Within DFT-r2SCAN, CuLuS3Sr (No. 63) is found to have a ΔE_f of -1.9 eV atom⁻¹.
As4CdMn3Na4 (No. 111) was studied in DFT-r2SCAN, where its ΔE_f equals -0.6 eV atom⁻¹.
C6MgN6Pt (No. 225) was studied in r2SCAN+rVV10, where its ΔE_f equals 0.1 eV atom⁻¹.
Within r2SCAN0, H2MgO4Si (No. 6) is found to have a ΔE_f of -2.2 eV atom⁻¹.
CrO6OsPb2 (No. 225) was studied in DFT-r2SCAN, where its ΔE_f equals -1.5 eV atom⁻¹.
Within DFT-r2SCAN, AlCoGe (No. 62) is found to have a ΔE_f of -0.2 eV atom⁻¹.
Within r2SCAN+rVV10, Al4S8TcZn (No. 166) is found to have a ΔE_f of -1.1 eV atom⁻¹.
Within r2SCAN+rVV10, CsMnSe3V (No. 63) is found to have a ΔE_f of -1.1 eV atom⁻¹.
Within r2SCAN+rVV10, CdCl2-type nickel diiodide (No. 166) is found to have a ΔE_f of -0.3 eV atom⁻¹. In the lab, it shows a formation enthalpy of -96.4 kJ/mol, or -0.333 eV per atom (at 298 K, from a review of thermodynamic data).
Within r2SCAN+rVV10, silicon monophosphide (SiP) (No. 166) is found to have a ΔE_f of -0.2 eV atom⁻¹. In the lab, SiP (Cmc21) shows a formation enthalpy of -62 kJ/mol (298 K, relative to white phosphorus).
Within DFT-r2SCAN, Ga4O5 (No. 25) is found to have a ΔE_f of -1.8 eV atom⁻¹.
Within r2SCAN+rVV10, LiNaS (No. 129) is found to have a ΔE_f of -1.4 eV atom⁻¹.
CoNaO3Rb (No. 63) was studied in r2SCAN+U, where its ΔE_f equals -1.4 eV atom⁻¹.
BCuS3Zn (No. 9) was studied in DFT-r2SCAN, where its ΔE_f equals -0.6 eV atom⁻¹.
Within DFT-PBE, LaAuS (Pnma) is found to have a ΔE_f of -1.4 eV atom⁻¹.
Be2MnO3 (Pbca) was studied in r2SCAN+U+rVV10, where its ΔE_f equals -2.6 eV atom⁻¹.